Computed values

When ZrO2 in P42/nmc is calculated with CHGNet 0.3.0+D3(BJ) (machine-learned potential), the V/N is 11.4 Å³/atom. In experiments on it, the volume is 11.16 Å³/atom (diffraction).